r²SCAN+U run on Ca2Mn3O8 [C2/m] finished: cell volume per atom = 12 Å³/atom [expt.: volume = 11.53 Å³/atom (diffraction)]